DFT results

An ordered monolayer of the phosphonic acid C10H6F17O3P (R-PO(OH)2 → RPO3H* + ½ H2, R = 1H,1H,2H,2H-perfluorodecyl) on bare Cu(111) (3.64 molecules per nm², 2 per cell) was studied in rev-vdW-DF2 (remark: this kind of calculation missed its lab check; such tilts were far too large), where its mean chain tilt from the substrate normal equals 27 °.

Within r²SCAN+rVV10, the removal of one surface atom as ZnBr2(g) on initially bare (101̄0) surface of wurtzite ZnO, with 4.5 nm⁻² O each replaced by 2 Br (1.34 nm² surface cell) (remark: not checked against measurements; a rebuilt layer, which a real surface needn't reach; an upper bound) is found to have a removal energy of the most easily removed site found, with surface species providing any ligands of 2.41 eV.

The reaction Al-O + HF → Al-F + H-O of one molecule with one Al-O bond in amorphous phase of Al₂O₃ (for cleavage of one 1.88 Å bond selected for a low transition-state energy, where the attacked Al has 5 O neighbors and the departing O has 3 Al neighbors, with angles of 94° and 131° to the bond at that O) was studied in r²SCAN on r²SCAN+rVV10 geometries (remark: barely checked against measurements; a learned potential made the glass; other bonds change too; probably about 0.2 eV too low, to judge by coupled cluster on molecules; the search is unsure in glasses with a metal; includes the molecule's move from another atom, where it may react more easily; next to no barrier is left with zero-point energy), where its transition-state energy above the molecule's lowest state beside the bond equals 0.04 eV.

A vacancy on the As sublattice of c-BAs (defects of charge +1, ignoring scattering from mobile carriers) was studied in HSE06 (partly with r²SCAN force constants) + T-matrix and Boltzmann transport (remark: the same calculation in r2SCAN missed its lab check on dopants that give free carriers; from a small supercell, whose images affect the defect strongly; a lower structure may have been missed; this charge state may not be the stable one), where its phonon thermal conductivity at 300 K and a defect density of 1 × 10¹⁷ cm⁻³ equals 1550 W m-1 K-1, its κ_ph (T = 300 K, n_def = 1 × 10¹⁸ cm⁻³) equals 1130 W m-1 K-1, its lattice thermal conductivity κ_l (300 K, 1e19 defects/cm³) equals 374 W m-1 K-1 and its lattice thermal conductivity at 300 K for a defect concentration of 1 × 10²⁰ cm⁻³ equals 98.8 W m-1 K-1.

a vacuum-separated Hf₀.₅Zr₀.₅O₂ (010) slab containing 6 cation planes and constructed from the non-centrosymmetric orthorhombic structure (space group Pca2_1) (polarization along c, alternating Hf/Zr cation planes, 27 Å² surface cell with 2 O added per face in a peroxo configuration) was studied in PBEsol on r²SCAN+rVV10 geometries (remark: not checked against measurements), where its surface formation energy (mean of both faces, relative to the crystal and free O2 at 0 K) equals 1.8 J/m2, its relative energy ΔE taking the bulk m-phase (P21/c) and isolated O₂ at 0 K as zero equals 563.5 meV per cation, its energy of the parent bulk crystal relative to the bulk monoclinic (P21/c) phase equals 55.2 meV per cation, its peroxide formation energy per added O, referenced to the clean slab and O₂ (negative = exothermic) equals 0.029 eV and its magnitude of the vacuum potential step across the slab equals 0.01 eV.

Within PBE0-D3(BJ)//ωB97X-D3(BJ), the gas-phase ligand exchange Si(OCH3)4 + Al(CH3)3 → Si(CH3)(OCH3)3 + Al(CH3O)(CH3)2 (remark: not checked against measurements) is found to have an enthalpy change from reactants to products at 298 K of -30.7 kJ mol⁻¹.

Within ωB97M-V//r²SCAN+rVV10 with a CCSD(T) cluster correction, the etch step (*N)2(*NH)SiF + HF(g) + H2O(g) → (*N)(*NH)SiF2 + *NH + H2O(g) (HF breaking the Si-N back bond (to *N), with H2O as the proton's relay) on Si₃N₄(0001) (β phase) covered by OH at 6.0 per nm² and NH at 6.0 per nm² (1.50 nm² surface cell) (remark: not checked against measurements; the surface is metastable, as it has a lower form) is found to have a combined adsorption energy of the two reactant molecules before reaction (negative = exothermic) of -1.01 eV, an overall reaction energy, separated reactants to separated products of 0.00 eV and a reaction energy before product desorption, relative to the separated reactants of -0.51 eV.

Within r2SCAN, Ir (Fm3̄m, no. 225) (under [211] uniaxial tensile stress) is found to have a minimum eigenvalue of the acoustic tensor at 5% tensile strain of 141.8 GPa.

Within ωB97M-V//ωB97X-D3(BJ), the gas-phase dissociation GeF2Cl⁺ → GeF2 + Cl⁺ (remark: not checked against measurements) is found to have a D(0 K) of 5.13 eV.

the elementary step cyclo[CH(SiI)CHCHCHCH]* → C5H5* + SiI* on TiSi(210) (Si termination, cell axes b < c < a) was studied in RPBE//rev-vdW-DF2 (remark: the saddle has no imaginary mode on a rigid slab; the saddle is mainly another motion than the bond's breaking), where its activation energy from the adsorbed reactant equals 0.60 eV.

a surplus Ru atom in BPSG with three B and two P atoms per 14 Si atoms (cell average, taking the minimum-energy configuration from each cell) was studied in r2SCAN (remark: not checked against measurements; the glass is a bond-switching model; inside a band), where its E(+3/+2) - E_VBM equals -0.84 eV.

Within PBE0-D3(BJ), gaseous SnMe3(iBu) is found to have a shortest centre–ligand Sn–C bond length of 2.150 Å, a longest Sn-C bond length, centre to ligand of 2.162 Å, a q(Sn) of the central atom, IAO of 1.16 e and a Bader charge of the central Sn atom of 1.59 e.

Within PBEsol + Landauer transport, the bcc Mo(110) / Zr-terminated P6/mmm Zr4Al3(10-10) junction (stack given from the bottom up, 12/3 in-plane cell matching, maximum strain 2.9%, parallel close-packed rows) (remark: the same calculation in r2SCAN missed its lab check on sharp joins of pure metals; an idealized interface) is found to have a RA of 3.62 fΩ m², an electron reflection coefficient R (mean), bottom Mo side incidence of 84.4 %, a mean reflection probability, electrons incident from upper Zr₄Al₃ of 50.4 % and a specific Landauer conductance (per unit area) of 0.1859 ×10¹⁵ S/m².

Within RPBE, rock-salt YP (Fm3̄m, no. 225) is found to have a lattice constant a of 5.716 Å. In experiments on YP (Fm-3m), a = 5.661 Å (X-ray diffraction).

the reaction H₂O + SiF₃(OP(O)(OH)₂) → H₃PO₄ + SiF₃(OH) in aqueous solution (undissociated species, c = 1 mol/L, pure H2O as implicit solvent only) was studied in ωB97M-V/SMD//B3LYP-D4 (remark: checked against only a few measurements), where its change in Gibbs energy on reaction at 25 °C equals -24.4 kJ mol⁻¹ and its electronic energy change of the reaction equals -8.3 kJ mol⁻¹.

a single Ru adatom on graphene was studied in rev-vdW-DF2 (remark: the same calculation in r2SCAN+rVV10 missed its lab check on metal adatoms), where its E_b of the adatom relative to the free atom (negative = bound) equals -1.831 eV.

Within r²SCAN+rVV10, CF3COOH adsorbed on Co(0001), with a full layer of H in fcc hollows (coverage 1.19 per nm², reacted: C2H2O2F3 (with H from the surface, on Co)) (remark: not checked against measurements; other products may be lower) is found to have a reactive adsorption energy relative to the gas-phase molecule (negative = exothermic) of -0.77 eV.

Within ωB97X-D3(BJ), gaseous FSO3H⁺ (doublet, cation of: fluorosulfonic acid) is found to have an unpaired spin population on the OH group from Hirshfeld analysis of 0.03 and a Hirshfeld spin population on each O atom that bears no H of 0.48.

Within transition-state theory on r²SCAN+rVV10, the etch step *WCl + *Cl → WCl2(g) (the W is an adatom, and takes Cl from the terrace) on W(110) with a terrace Cl density of 3.5 per nm² (1.13 nm² surface cell) (remark: not checked against measurements; the products lie above the transition state) is found to have a log10 of the rate constant for crossing the barrier (in s⁻¹) at 25 °C of 0.2, a log10 of the rate constant for crossing the barrier (in s⁻¹) at 250 °C of 5.6 and a log10 of the rate constant for crossing the barrier (in s⁻¹) at 600 °C of 8.4.

a single Mo adatom on suspended single-layer 1H-MoS₂ containing one S vacancy in its upper face, at 4% biaxial tension (saddle-point geometry for through-sheet diffusion) was studied in r²SCAN+rVV10 (remark: the top is a crossing of two electronic states; a lower path may be missing), where its E_def of the sheet equals 3.73 eV.

F_i defect in amorphous In-Ga oxide, cation ratio In:Ga = 1:5 (fluoride site at q = -1, F–In bond lengths 2.15 and 2.30 Å, Fermi level at the CBM, referenced to ½F₂) was studied in HSE06 (relaxed in HSE06) (remark: a learned potential made the glass; not checked against measurements; one site in one model), where its E_form, charge state -1 equals -2.95 eV.

An S atom (bonded to H and C, and to Mo of the surface) of intact adsorbed PhSH on half-monolayer (2×1) phase of O in triply coordinated sites on Mo(110) (areal coverage of 0.89 per square nanometer) was studied in PBEsol ΔSCF on r²SCAN+rVV10 geometries (remark: its lab check passed, but had no case like this), where its sulfur 2p3/2 electron binding energy below the Fermi level after calibration against a single experimental peak equals 163.87 eV.

Anti-site disordering in RuSi (Pm3̄m, no. 221) (long-range order parameter S = 0.51, with 1 fully ordered and 0 fully disordered) was studied in LDA on PBEsol geometries (remark: the lattice partly rebuilt itself on relaxing; a cell changed shape, which a film might not allow), where its density of states at the Fermi level equals 0.45 states/(eV atom) and its excess energy per atom over the defect-free crystal equals 0.327 eV/atom.

adsorbed SiCl₂ on Ni(111) was studied in rev-vdW-DF2 (remark: this method missed its lab check), where its adsorption energy E_ads (negative = bound) equals -2.85 eV and its energy of formation from HCl(g), SiH₄(g) and H₂(g) equals -3.05 eV.

B2 PdCu was studied in r2SCAN, where its lattice constant a equals 2.9798 Å. As measured, PdCu (Pm-3m) has a = 2.988 Å.

Vacancy-mediated migration of Si in TiC (Fm3̄m, no. 225) (substitutional on the C site, paired with a C vacancy, chemical potentials limited by the elemental phases or spontaneous vacancy formation, competing compounds neglected) was studied in PBEsol on r²SCAN geometries (remark: the same calculation in r2SCAN missed its lab check; diffusion in real samples may be far faster), where its activation energy of diffusion with equilibrium vacancies, Ti-rich equals 2.09 eV and its activation energy of diffusion with equilibrium vacancies, C-rich equals 2.76 eV.

Within HSE06 (partly with r²SCAN force constants) + T-matrix and Boltzmann transport, a Si substitutional on In (Si_In) in ZB InAs (defects of charge +1, ignoring scattering from mobile carriers) (remark: the same calculation in r2SCAN missed its lab check on dopants that give free carriers; the defect's scattering is probably a little low) is found to have a phonon thermal conductivity at 300 K and a defect density of 1 × 10¹⁷ cm⁻³ of 27.2 W m-1 K-1, a κ_ph (T = 300 K, n_def = 1 × 10¹⁸ cm⁻³) of 27.1 W m-1 K-1, a lattice thermal conductivity κ_l (300 K, 1e19 defects/cm³) of 25.9 W m-1 K-1, a lattice thermal conductivity at 300 K for a defect concentration of 1 × 10²⁰ cm⁻³ of 19.4 W m-1 K-1 and a lattice thermal conductivity at 300 K for a defect concentration of 1 × 10²¹ cm⁻³ of 9.09 W m-1 K-1.

Within r2SCAN, Ag migration by the vacancy mechanism in TaN (P-6m2) (on N's site, paired with a vacancy of N) (remark: not checked against measurements; an upper bound; activation energies built on it missed their lab check) is found to have a barrier to migration parallel to the (001) plane of 3.97 eV, an upper limit on the migration energy for diffusion in all three dimensions of 4.70 eV and a maximum saddle-point energy of the dopant-moving jumps, with the lowest dopant–vacancy pair as zero of 1.29 eV.

Within HSE06, an interstitial P atom (Pᵢ) in zinc-blende SiC (remark: a lower state may be missing; a charge may not be stable; the guest may have taken a host atom's site; this method missed its lab check) is found to have an E(+3/+2) - E_VBM of 1.01 eV and an E_CBM - E(+3/+2) of 1.22 eV.

the gas-phase reaction SbH2(NEt2) → SbH + HNEt2 was studied in PBE0-D3(BJ) (remark: not checked against measurements), where its reaction enthalpy change, ΔH_rxn (298 K) equals 67.5 kJ mol⁻¹ and its ΔrS(298 K, 1 bar) equals 145 J/(mol K).

the gas-phase dissociative electron attachment e⁻ + GeMe3I → GeMe3 + I⁻ was studied in CCSD(T)//ωB97X-D3(BJ) (remark: not checked against measurements), where its thermochemical onset at 0 K equals 0.22 eV.

Within r²SCAN+rVV10, the reaction HCl(g) → Cl(surface) + 1/2 H2(g) on initially unpassivated RuAl(110) with chlorine adsorbed to an areal density of 1.0 atoms/nm² (1.00 nm² surface cell) (remark: this method missed its lab check; r2SCAN+rVV10's magnetism here may be an artefact) is found to have a mean ΔE_rxn from zero up to this coverage of -1.52 eV.